Calculated properties

formula  space group  system  lab value  functional  remark  volume [Å³ per atom]
monoclinic C₂Si₃  Cm  -  -  PBEsol  -  11.9
cubic CeLaRu₄  F4̄3m  at 12 gigapascals  -  MACE-MPA-0 (machine-learned potential)  -  17.3
cubic perovskite cadmium titanium oxide  Pm3̄m  -  volume 10.55 Å³/atom (diffraction)  PBEsol  -  11.3
trigonal stannic oxide (SnO₂)  P3₂21  -  SnO2 (P42/mnm): volume 11.97 Å³/atom (diffraction)  SevenNet-0 (machine-learned potential)  -  17.7
hexagonal TiCrP  P6̄2m  -  volume 12.96 Å³/atom (diffraction)  PET-OMat-S (machine-learned potential)  -  12.8
orthorhombic TaNbO₄  Pmmm  ε_[010] = -0.5%, uniaxial  -  r²SCAN  -  11.8
hexagonal zirconium monosulfide (ZrS)  P6₃/mmc  -  ZrS (P4/nmm): volume 19.88 Å³/atom (diffraction)  GFN1-xTB (tight binding)  doubtful: it relaxed to a cell whose proportions differ from the given one's by over 8%  19.9
rhombohedral TiWVC₂  R3m  -  -  r²SCAN  -  11.1
tetragonal Sr₆PbSnO₂  P4/mmm  ε_[100] = -2%, uniaxial  -  MACE-MPA-0+D3(BJ) (machine-learned potential)  -  26.4
orthorhombic ZrTi₃N₄  Cmmm  under biaxial strain of +1.6% in the (001) plane  -  PET-MAD-S 1.6 (machine-learned potential)  -  10.4
trigonal WSSe  P3̄m1  -  -  SevenNet-l3i5+D3(BJ) (machine-learned potential)  -  18.8
CuAu-ordered InGaP₂  P4̄m2  -  -  GFN1-xTB (tight binding)  -  24.1
cubic NiPt  Pm3̄m  at 1.5 gigapascals  -  PBE  -  13.2
Li3Co2NiO6  C2/m  -  -  PBEsol  -  8.0
orthorhombic MgZnH₂F₂  Cmmm  -  -  PBEsol  -  10.4
WMoCo6  P-6m2  -  -  EAM (force field)  -  12.2
triclinic In₂Al₂SbPAs₂  P1  P1 ordered phase, 67% dissimilar pairs  -  PBE  -  27.0
trigonal Ge₃Si  P3m1  under biaxial strain of -1.2% in the (0001) plane  -  PBEsol  -  21.7
orthorhombic SnSi₇  Pmm2  -  -  LDA  -  21.0
trigonal SnSSe  P3m1  under biaxial strain of -1.2% in the (0001) plane  -  r²SCAN+D3(BJ)  -  24.2
InBP2  R3m  -  -  PBE  -  18.5
D022 titanium trialuminide  -  -  -  PET-MAD-S 1.6 (machine-learned potential)  -  15.6
rhombohedral BiSbSe₂Te  R3m  -  -  r²SCAN+rVV10  -  30.0
monoclinic InGa₃As₂Sb₂  Pm  under biaxial strain of -3% in the (001) plane  -  CHGNet 0.3.0+D3(BJ) (machine-learned potential)  -  26.4